CaLaGaGe in Amm2 by PBEsol (remark: without LO-TO splitting) → highest-frequency Γ mode without LO–TO splitting 201 cm^-1
LaGd$_{2}$SnO in P4/mmm by HSE06 (remark: not the ground state) → mean atomic volume 24 Å³ per atom
RaSrBiSbO$_{6}$ in F$\bar{4}$3m by MS-PBEl → calculated minimum direct band gap 2.885 eV
MgPt$_{2}$Ni in P4/mmm, spin-paired calculation by mBEEF (remark: doubtful: it includes the strain energy of another functional's geometry) → energy with respect to the ferromagnetically initialized state 119.6 meV per Ni atom
HfV$_{2}$N$_{2}$ in Immm by PBEsol → enthalpy of formation -1.3 eV per atom
MoNiB2 in Pnma by PBEsol → mean atomic volume 9 Å³ per atom
L12 TaCo$_{3}$ in Pm$\bar{3}$m, uniaxially strained by -3% along [111] by PET-OMAD-S (machine-learned potential) → mean atomic volume 11 Å³ per atom; vs measured: unstrained TaCo3 (Pm-3m): volume 12.36 Å³/atom (diffraction)
B$_{6}$P$_{2}$AsSb$_{3}$ in P3m1 by PBEsol → C$_{44}$ 86.33 GPa, VRH Poisson's ratio 0.185, Vickers hardness H$_{V}$ from an empirical formula 15.12 GPa, longitudinal wave velocity of the polycrystalline aggregate 7.046 km s⁻¹, polycrystalline transverse sound velocity 4.380 km s⁻¹, Debye temperature from elastic constants 582.5 K
ordered W$_{0.5}$Mo$_{0.5}$S$_{0.5}$SeTe$_{0.5}$ in P3m1, (0001)-plane biaxial strain: -2% by LDA (remark: doubtful: the gap is so narrow that the bands may be crossed or inverted) → calculated band gap 0.0 eV
ZrRuOsAl in F$\bar{4}$3m by HSE06 → DOS within ~0.2 eV of E$_{F}$ 0.656 states/eV per atom, mean Fermi speed 4.801 10⁵ m/s
CaLiGe in P63/mmc by PET-OMat-S (machine-learned potential) → bulk modulus B$_{0}$ 34 GPa
CdGaSbSe in R3m by r2SCAN → Debye temperature from elastic constants 229.7 K
Cs$_{2}$KMoF$_{6}$ in Fm$\bar{3}$m by optPBE-vdW → VRH Poisson's ratio 0.289, longitudinal wave velocity of the polycrystalline aggregate 3.781 km s⁻¹, polycrystalline transverse sound velocity 2.059 km s⁻¹, Debye temperature from elastic constants 251.6 K
Nb3V in Cmcm by SevenNet-0 (machine-learned potential) → mean atomic volume 17 Å³ per atom
IrRhPt$_{4}$Al$_{8}$ in P2/m by PET-OMat-S (machine-learned potential) → mean atomic volume 15 Å³ per atom
Mo$_{2}$CrMn in Fm$\bar{3}$m by MACE-MPA-0 (machine-learned potential) → lowest optical-branch frequency at the BZ center (negative for an imaginary mode) 186.3 cm^-1
A15 Mo$_{3}$Sn in Pm$\bar{3}$n by PBEsol → DOS within ~0.2 eV of E$_{F}$ 0.552 states/eV per atom
Ga$_{7}$N$_{2}$As$_{3}$Sb$_{2}$ in R3m, at 2 GPa by r2SCAN → unit-cell parameter a 3.842 Å, cell parameter along the c axis 67.20 Å, density ρ 5.707 g/cm^3, mean distance to the closest neighbouring atom 2.262 Å, shortest N nearest-neighbour distance 1.926 Å, longest N bond length in the first coordination shell 1.940 Å
C$_{22}$H$_{12}$N$_{2}$O$_{2}$S in P$\bar{1}$, at 1 GPa by rVV10 (remark: doubtful) → CBM effective mass 4.60 m_0
K$_{2}$TiN$_{2}$ in P$\bar{3}$m1 by HISS → mean atomic volume 19 Å³ per atom
TiTaRe3 in Fmm2, -1.2% biaxial strain in the (001) plane by r2SCAN → DOS within ~0.2 eV of E$_{F}$ 0.556 states/eV per atom, strain energy per atom 6.882 meV per atom, direction-averaged in-plane stress σ$_{ip}$ (positive for tension) -5.945 GPa
ZnPd$_{2}$In in P6$_{3}$/mmc by LDA (remark: doubtful) → DOS within ~0.2 eV of E$_{F}$ 0.364 states/eV per atom
ordered AlP$_{0.4}$As$_{0.6}$ in I$\bar{4}$m2, at 1 GPa by HSE06 → calculated minimum direct band gap 2.252 eV, median energy of optical excitations 5.599 eV
Mo$_{3}$AlC$_{2}$ MAX phase, constrained to the Mo$_{3}$GaC$_{2}$ lattice by PET-OMat-S (machine-learned potential) → C$_{44}$ 130.9 GPa, VRH Poisson's ratio 0.275, longitudinal wave velocity of the polycrystalline aggregate 6.830 km s⁻¹, polycrystalline transverse sound velocity 3.807 km s⁻¹, Debye temperature from elastic constants 544.5 K